[SevenNet-0 (machine-learned potential)] Cd2SSe [Pmmn]: total energy with respect to the I41/amd-ordered phase = 0.564 meV per atom
[DFT (r2SCAN)] monoclinic BaBiO3 [C2/m, No. 12], +1.5% uniaxial strain along [001]: volume = 16.7 Å³ per atom; vs experiment: unstrained BaBiO3 (C2/m): volume 16.42 Å³/atom (diffraction)
[DFT (PBEsol)] Ti3Co2Cu2 [I4/mmm, No. 139], at 9 GPa (remark: doubtful): electronic DOS in a window of about ±0.2 eV centered on the Fermi energy = 0.815 states/eV per atom, largest single-site spin moment (m_max) = 0.176 μ_B
[DFT (PBEsol)] C14 TaCo2 [P63/mmc], +1% biaxial strain in the (0001) plane: volume = 12.4 Å³ per atom; vs experiment: unstrained TaCo2 (Fd-3m): volume 12.59 Å³/atom (diffraction)
[PET-MAD-S 1.6 (machine-learned potential)] CaSeF6 [C2/m, No. 12]: ΔHf = -2.60 eV/atom
[DFT-LDA] SrFe2Se6 [P-31m, No. 162]: net magnetic moment μ = 0.19 Bohr magnetons per atom
[PET-OMat-S (machine-learned potential)] Cd4S3Te [Pm, No. 6] (remark: without LO-TO splitting): highest-frequency Γ mode without LO–TO splitting = 267 cm-1
[DFT (r2SCAN)] HgTe [F-43m]: ΔHf = -0.19 eV/atom; vs experiment: formation enthalpy -33.9 kJ/mol (298 K)
[vdW-DF-cx] MnIr2Ga4 [R-3m, No. 166]: electronic DOS in a window of about ±0.2 eV centered on the Fermi energy = 0.322 states/eV per atom, degree of spin polarisation around EF = -17.57 %, largest single-site spin moment (m_max) = 3.164 μ_B
[MACE-MPA-0 (machine-learned potential)] MgTaCo4Ga2 [P4/mmm]: bulk elastic modulus = 163 GPa
[hybrid DFT (HSE06)] SrMgAg2In2 [P-3m1, No. 164], +1% biaxial strain in the (0001) plane: computed Eg = 0.00 eV
[PET-OMat-S+D3(BJ) (machine-learned potential)] Zr2Sn2S5Se3 [P3m1, No. 156]: lowest Γ-point phonon frequency excluding acoustic modes (imaginary reported as negative) = 15.96 cm-1